Calculations on monoclinic Cu2SbNS8 (space group C2) with HSE06+D3(BJ) yield a volume of 22.3 Å³ per atom. Calculations on monoclinic ordered NbW0.5Mo0.5 (space group C2/m) with PET-MAD-S 1.6 (machine-learned potential) yield a volume of 16.9 Å³ per atom. With PET-OMat-S (machine-learned potential), we obtain for hexagonal CuTi4C2Sb (space group P-6m2) a volume of 14.1 Å³ per atom. As measured, ScN (Fm-3m) has a volume of 10.94 Å³/atom (diffraction). Calculations on rock-salt ScN (space group Fm-3m) with PET-OMat-S (machine-learned potential) yield a volume of 11.5 Å³ per atom. Calculations on cubic antiperovskite Mg3NAs (at p = 2.5 GPa) with HSE06 yield a volume of 14.4 Å³ per atom. With WC, we obtain for tetragonal InY2CaS (space group P4/mmm) a volume of 27.3 Å³ per atom. With r²SCAN+rVV10, we obtain for rhombohedral GaCoBa2 (space group R3m) (ε_[11-20] = -0.5%, uniaxial) a volume of 34.5 Å³ per atom. Calculations on orthorhombic Zn3Rh3Ir3VTa2 (space group Imm2) with PBEsol yield a volume of 14.1 Å³ per atom. With HISS, we obtain for monoclinic Si5Se7 (space group C2/m) (remark: doubtful: it relaxed to a cell whose proportions differ from the given one's by over 8%) a volume of 23.0 Å³ per atom. Experimentally, unstrained Ti2Pd (I4/mmm) has a volume of 16.00 Å³/atom (diffraction). Calculations on MoSi2-type Ti2Pd (space group I4/mmm) (+1.5% biaxial strain in the (110) plane) with HSE06 yield a volume of 16.1 Å³ per atom. With HISS, we obtain for tetragonal Al3CoPt2 (space group P4/mmm) a volume of 13.1 Å³ per atom. When PtV (P4/mmm) is measured, the volume is 14.08 Å³/atom (diffraction). With PBEsol, we obtain for cubic PtV (space group Pm-3m) a volume of 14.6 Å³ per atom. Calculations on tetragonal ordered Ta0.5Nb0.5Ir2Al3 (space group I4/mmm) with r²SCAN+rVV10 yield a volume of 14.4 Å³ per atom. Calculations on tetragonal VTiSi (space group P4/nmm) with HSE06 yield a volume of 14.2 Å³ per atom. Calculations on tetragonal Ag5MgSr (space group I-4m2) (ε_[001] = -1.5%, uniaxial) with r2SCAN yield a volume of 20.5 Å³ per atom. With r2SCAN, we obtain for rhombohedral W2VN3 (space group R32) a volume of 9.6 Å³ per atom. With HISS, we obtain for stannite SnCoAg2S4 (biaxial ε_∥ = +1.6%, (100) plane) a volume of 23.1 Å³ per atom. Experiment gives Si (Fd-3m) a volume of 20.02 Å³/atom (298 K, diffraction). With PBEsol, we obtain for monoclinic silicon (space group P21/m) a volume of 20.6 Å³ per atom. In the lab, AgPt3 (Pm-3m) shows a volume of 14.83 Å³/atom (diffraction). Calculations on orthorhombic AgPt3 (space group Cmmm) with BEEF-vdW yield a volume of 16.3 Å³ per atom. Calculations on hexagonal AlMgY (space group P-62m) with PBEsol yield a volume of 22.8 Å³ per atom. Calculations on tetragonal SnSi6C (space group P-42m) (biaxial ε_∥ = -2.4%, (001) plane) with HSEsol yield a volume of 17.8 Å³ per atom. In the lab, Mg2La (Fd-3m) shows a volume of 28.14 Å³/atom (diffraction). Calculations on Mg2La (space group Fd-3m) with r2SCAN yield a volume of 28.2 Å³ per atom. With rVV10, we obtain for orthorhombic Cu2Ta (space group Immm) a volume of 14.4 Å³ per atom. With r²SCAN+rVV10, we obtain for trigonal Nb2TaS2Se4 (space group P3m1) a volume of 21.3 Å³ per atom.